Compound & Space group & System & Method & Electron affinity χ [eV] & experiment \\
\hline
As2 Ge1 Se4(10-14) surface & R-3m & outermost layer a half layer of Ge, subsurface Se, from the bulk band edges & DFT-HSE06 & 4.3 & - \\
MgZnSe2 & R3m & (01-18) surface, ending in MgZnSe2 over MgZnSe2, from the bulk band edges & r2SCAN+rVV10 & 4.0 & - \\
rock-salt SrSe(210) surface & Fm-3m & outermost layer SrSe, subsurface SrSe, from the bulk band edges & DFT-HSE06 & 2.0 & SrSe (Fm-3m): electron affinity = 1.77 eV (temperature dependence of conductivity and thermionic emission) \\
Cd1 Cl2 O2 Pb2(001) surface & C2/m & outermost layer Cl, subsurface Pb, from the bulk band edges & DFT-HSE06 & 3.0 & - \\